First-principles data

EuPbTe2 in R-3m, under uniaxial strain of +0.8% in the [0001] direction by PBE → lattice constant a 4.634 Å, lattice constant c 23.04 Å, density 7.144 g/cm³, mean distance to the nearest neighbour 3.288 Å, shortest distance from Pb to its first shell of neighbours 3.304 Å, longest distance from Pb to its first shell of neighbours 3.304 Å
Ti2N2Se in Cmc2_1 by PBE → volume 19.1 Å³/atom
CoTiF6 in Fm-3m by PBEsol (remark: not the ground state) → volume 14.3 Å³/atom
YInN2 in P3m1 by PET-OMAD-S (machine-learned potential) → bulk modulus 118 GPa
SnPtS2Se2 in P3m1 by optB88-vdW → energy of formation -0.39 eV/atom
CrGa4 in Immm, in the unit cell of MoGa4 by PBE (remark: doubtful) → density of states within about 0.2 eV of the Fermi level 0.532 states/eV per atom, largest spin moment on one atom 2.153 μB
Ca3AsPO8 in R3m, under uniaxial strain of +1% in the [11-20] direction by PBEsol → lattice constant c 18.67 Å, density 3.763 g/cm³, mean distance to the nearest neighbour 1.774 Å, shortest distance from O to its first shell of neighbours 1.541 Å, longest distance from O to its first shell of neighbours 1.705 Å, mean transverse strain -0.297 %
C49 TiGe2 by SCAN (remark: doubtful: it includes the strain energy of another functional's geometry) → energy relative to the Fddd structure 7.15 meV/atom
wurtzite CdTe in P6_3mc, -0.8% isotropic strain within the (0001) plane by WC → calculated band gap 0.75 eV; vs experiment: CdTe (P63mc): band gap 1.47 eV (film, UV-Vis absorption)
Au2InSb in P4/mmm by PBEsol → energy of formation 0.00 eV/atom
face-centered cubic Pd by LDA → density 12.49 g/cm³, mean distance to the nearest neighbour 2.715 Å, lattice constant a 3.840 Å, mean distance from the Pd site to its 12 nearest neighbours 2.715 Å; vs experiment: density 12 g/cm³ (at STP), a = 3.88 Å
Al2BN3, sheet by HSE06@PBE → calculated smallest direct gap 4.377 eV